| Crystal | Space group | Case | observed | Method | Remark | Result |
|---|---|---|---|---|---|---|
| ZrCuSn | P63mc | - | - | r2SCAN-L | - | average volume per atom 19.0 Å³/atom |
| ZrNbSi₂ | P2₁/m, #11 | - | - | DFT-PBEsol | - | θD^el 531.2 K |
| LaYInCd | F-43m | - | - | rev-vdW-DF2 | - | mean density of states in a window of roughly ±0.2 eV centred on EF 0.917 states/eV per atom; Fermi-surface average of vF 2.569 10⁵ m/s; Voigt–Reuss–Hill shear modulus 24.80 GPa; E_Hill 64.60 GPa; elastic stiffness constant C11 70.88 GPa; elastic stiffness constant C12 46.37 GPa |
| Al5C3N | P63mc | - | - | DFT (LDA) | doubtful: it includes the strain energy of another functional's geometry | ΔHf -0.43 eV/atom |
| Rb₂NaCaF₆ | Fm3̄m, #225 | at 6 GPa | - | DFT-r2SCAN | - | length of lattice vector a 8.505 Å; crystallographic density Dx 3.757 g/cm³; mean nearest-neighbor separation 2.288 Å; shortest bond length from Na to its first coordination sphere 2.103 Å; distance from sodium to the furthest atom in its first coordination sphere 2.103 Å; relative change in volume ΔV/V0 -11.20 % |
| BaPdAgIn | R3m | - | - | MACE-MPA-0 (machine-learned potential) | - | elastic stiffness constant C44 11.39 GPa; Poisson's ratio from the Hill-averaged bulk and shear moduli 0.295; aggregate compressional wave velocity VP 2.898 km/s; isotropic aggregate VS 1.563 km/s; θD^el 170.5 K |
| Sn₃S₅Se | P31m, #157 | (0001) in-plane biaxial strain of +0.75% | - | r2SCAN+D3(BJ) | - | lowest Γ-point phonon frequency excluding acoustic modes (imaginary reported as negative) 70.55 cm^-1 |
| LaYO₃ (lanthanum yttrium oxide) | P3̄m1, #164 | at 5 GPa | - | revM06 | - | calculated band-gap energy 7.28 eV |
| K₂PbSnP₂ | P3m1, #156 | - | - | DFT (LDA) | - | lowest Γ-point phonon frequency excluding acoustic modes (imaginary reported as negative) 38.27 cm^-1 |
| NaCl-type magnesium telluride | - | biaxially strained by +1.5% in the (001) plane, cell otherwise fixed | - | PET-OMat-S (machine-learned potential) | - | E_strained − E_unstrained 3.975 meV/atom; average in-plane stress (tensile positive) 1.515 GPa |
| Rb₆ICl₅ | P6̄2m, #189 | - | - | r2SCAN+rVV10 | - | mixing energy relative to RbI and RbCl in the P63/mmc structure 14.52 meV/atom |
| tetragonal yttrium niobate | I4₁/a, #88 | - | YNbO4 (C2/c): volume = 12.22 Å³/atom (diffraction) | DFT-r2SCAN | - | average volume per atom 12.4 Å³/atom |
| TiRh2 | Cmmm | - | - | RPA@r2SCAN | - | ΔHf -0.69 eV/atom |
| B3 beryllium selenide | - | (001) in-plane biaxial strain of +0.5% | - | r2SCAN+rVV10 | - | E_strained − E_unstrained 0.358 meV/atom; average in-plane stress (tensile positive) 0.720 GPa |
| CsKTe | P4/nmm, #129 | - | - | DFT-HSE06 | - | crystallographic density Dx 3.450 g/cm³; mean nearest-neighbor separation 3.604 Å; length of lattice vector a 5.590 Å; length of lattice vector c 9.230 Å; ⟨dNN⟩ (Te site, 9-fold coordination) 3.815 Å |
| Cr3Si-type Ti₃Pt | - | +1.5% shear, axes [001] and [110] | - | EAM (force field) | - | lowest Γ-point phonon frequency excluding acoustic modes (imaginary reported as negative) 67.98 cm^-1 |
| Nb₅Zn | Cmmm, #65 | - | - | DFT-PBEsol | - | isotropic aggregate VS 2.499 km/s; θD^el 326.4 K |
| FeB₂ (iron diboride) | Pmmn, #59 | - | - | DFT-PBEsol | - | mean density of states in a window of roughly ±0.2 eV centred on EF 0.292 states/eV per atom |
| SrZn₂Ga₃ | P6/mmm, #191 | - | - | r2SCAN+rVV10 | - | mean density of states in a window of roughly ±0.2 eV centred on EF 0.319 states/eV per atom |
| SrSbNO₂ | Ima2, #46 | - | - | DFT-HSE06 | - | calculated band-gap energy 1.03 eV |
| Na3In3SeS5 | P31m | at 1 GPa | - | DFT-HSE06 | - | calculated band-gap energy 2.84 eV |
| LiSrP | P-6m2 | -2.4% biaxial strain in the (11-20) plane | - | DFT-r2SCAN | without LO-TO splitting | top zone-centre optical mode 456 cm^-1 |
| Ti2Ni | I4/mmm | -1.2% biaxial strain in the (001) plane | - | EAM (force field) | - | E_strained − E_unstrained 0.616 meV/atom; average in-plane stress (tensile positive) -0.516 GPa |
| SnCdZnO₃ | P3̄m1, #164 | - | - | DFT-PBEsol | - | elastic stiffness constant C33 227.4 GPa; elastic stiffness constant C44 41.09 GPa; Poisson's ratio from the Hill-averaged bulk and shear moduli 0.390; aggregate compressional wave velocity VP 4.934 km/s; isotropic aggregate VS 2.097 km/s; θD^el 302.3 K |
| ordered BeCdSe₀.₅Te₁.₅ | Fmm2, #42 | - | - | DFT-PBEsol | doubtful | CBM effective mass 0.14 m_0 |
| MgPdNiIn | F4̄3m, #216 | - | - | SevenNet-l3i5 (machine-learned potential) | - | Voigt–Reuss–Hill shear modulus 17.90 GPa; E_Hill 51.03 GPa; elastic stiffness constant C11 118.5 GPa; elastic stiffness constant C12 112.1 GPa; elastic stiffness constant C44 45.54 GPa; Poisson's ratio from the Hill-averaged bulk and shear moduli 0.426 |
| ordered In₀.₂₅Ga₀.₅Al₀.₂₅Sb₀.₅As₀.₅ | Cm, #8 | -3% axial strain in the [001] direction | - | SevenNet-0 (machine-learned potential) | - | average volume per atom 27.9 Å³/atom |
| ordered Ta₀.₇₅Nb₀.₂₅As | C2, #5 | - | - | DFT-r2SCAN | - | average volume per atom 17.4 Å³/atom |
| chalcopyrite cadmium germanium phosphide | - | (001) in-plane biaxial strain of -0.5% | unstrained CdGeP2 (I-42d): volume = 22.15 Å³/atom (diffraction) | PBE0 | - | average volume per atom 22.3 Å³/atom |
| TaCu | Cmcm, #63 | same cell size and shape as TaIr | - | DFT-HSE06 | - | calculated band-gap energy 0.00 eV |
| BaSrHf₃S₈ | Cm, #8 | - | - | r2SCAN+D3(BJ) | - | ΔHf -2.10 eV/atom |
| Al₅N₂P₂Sb | R3m, #160 | +2.25% axial strain in the [112̄0] direction | - | DFT-PBEsol | doubtful | E_strained − E_unstrained 3.163 meV/atom |